First-principles data

HSE06 run on Ga2S3 (Pbcn) finished: calculated lowest direct bandgap = 1.793 eV; vs experiment: Ga2S3 (monoclinic, Cc): band gap = 3.05 eV (single crystal, 300 K, thermoreflectance)
r2SCAN run on Au2BrCs3 (Immm), at a pressure of 1 GPa finished: calculated lowest direct bandgap = 2.950 eV
PBEsol run on AlCa4Ga3O10 (Fmm2) finished: calculated lowest direct bandgap = 2.708 eV
GW (G0W0 from r²SCAN) run on CdO4SnZn (Imma) finished: calculated lowest direct bandgap = 2.012 eV
r2SCAN run on LuGe2TaO8 (I-4) finished: calculated lowest direct bandgap = 3.981 eV
r²SCAN+rVV10 run on Cd2HfO4 (C2/m), +2.25% biaxial strain in (001), no Poisson relaxation finished: calculated lowest direct bandgap = 2.175 eV
N12 run on BeMgSe3Zn (P3m1), +2.4% [1-100]/[0001] shear strain finished: calculated lowest direct bandgap = 2.149 eV
BEEF-vdW run on rhombohedral BaO3Ti, [11-20] axis strained by +2.25%, remaining dimensions unchanged finished: calculated lowest direct bandgap = 3.182 eV; vs experiment: unstrained BaO3Ti (tetragonal, P4mm): smallest direct gap = 3.13 eV (single crystal, 298 K, from k^2 extrapolation, optical absorption edge)
HSE06 run on Bi4CaK2Rb2Sr3 (Fmm2), at the lattice parameters of Rb2K2Sr3CaSb4 finished: calculated lowest direct bandgap = 1.407 eV
HSE06 run on P4Pb3 (P-43m) finished: calculated lowest direct bandgap = 0.543 eV
DD-RSH-CAM run on cubic CsK2Sb, -3% biaxial strain in (001), no Poisson relaxation finished: calculated lowest direct bandgap = 1.934 eV; vs experiment: CsK2Sb (cubic, AlCu2Mn type, Fm-3m): band gap = 1.0 eV (p-type)
HSE06 run on Cd2O4Si (I4/mmm), at the lattice parameters of Sr2SiO4 finished: calculated lowest direct bandgap = 2.674 eV
LDA (VWN) run on Cd3MgO4 (P-43m) finished: calculated lowest direct bandgap = 0.394 eV
r²SCAN+D4 run on MgCd2S3 (P-3m1), -0.5% biaxial strain in the (0001) plane finished: calculated lowest direct bandgap = 1.998 eV
LAK run on InLuN2 (I41/amd) finished: calculated lowest direct bandgap = 1.841 eV
vdW-DF3-opt1 run on CaV2O6 (C2/m), -1.5% biaxial strain in the (001) plane finished: calculated lowest direct bandgap = 2.892 eV
r²SCANh run on CdHgS4Zn2 (P-42m) finished: calculated lowest direct bandgap = 1.955 eV
HSE06 run on cubic Cl3MgRb, (110) plane strained biaxially by -0.5% finished: calculated lowest direct bandgap = 6.046 eV, strain-induced change in total energy = 0.270 meV per atom, mean biaxial stress (tension positive) = -0.344 GPa
PBE0 run on Ba3SSe2 (P-3m1) finished: calculated lowest direct bandgap = 3.717 eV
HSE06 run on AlCdSbSe (R3m), at the lattice parameters of CdAlSbS finished: calculated lowest direct bandgap = 1.456 eV
r2SCAN run on zinc-blende BeS (F-43m), uniaxial strain ∥ [110]: +2% finished: calculated lowest direct bandgap = 6.087 eV
rSCAN run on KPZn (P63/mmc) finished: calculated lowest direct bandgap = 1.249 eV
HISS run on Au2BGaS4 (I-4) finished: calculated lowest direct bandgap = 2.227 eV
HSE03 run on Cu2ZnSnSe3S (Cm) finished: calculated lowest direct bandgap = 0.611 eV; vs experiment: Cu2ZnSn(S0.25Se0.75)4 (alloy, kesterite, I-4): optical gap = 1.1 eV (film, solar cell absorber, S/(S+Se) ratio by EDS, external quantum efficiency)
r²SCAN0 run on GaIn3SSe3 (Cm) finished: calculated lowest direct bandgap = 2.204 eV
DSH run on Na2YBiTe4 (P2/m), +1% biaxial strain in the (100) plane finished: calculated lowest direct bandgap = 2.206 eV
N12-SX run on Cl6KMgRh (P312), at the lattice parameters of RbMgRhCl6 finished: calculated lowest direct bandgap = 3.758 eV
HSE06 run on Ag2KSbSe4 (I-42m), (100) plane strained biaxially by +1% finished: calculated lowest direct bandgap = 1.847 eV, strain-induced change in total energy = 0.373 meV per atom, mean biaxial stress (tension positive) = 0.222 GPa
rVV10 run on AlCCl4CuO (P-1), [100] axis strained by +1%, remaining dimensions unchanged finished: calculated lowest direct bandgap = 3.557 eV
PBEsol run on CdSe4Zn3 (R3m), (11-20) plane strained biaxially by +2.4% finished: calculated lowest direct bandgap = 0.526 eV; vs experiment: CdSe4Zn3 (alloy, F-43m): band gap = 2.46 eV (film, 15 K, photoluminescence)
HSE06 run on BeHg3S4 (I-42m), (001) plane strained biaxially by +0.5% finished: calculated lowest direct bandgap = 1.385 eV, strain-induced change in total energy = 0.251 meV per atom, mean biaxial stress (tension positive) = 0.359 GPa
HSE06 run on HfAuIn (F-43m), +1% biaxial strain in the (001) plane finished: calculated lowest direct bandgap = 1.113 eV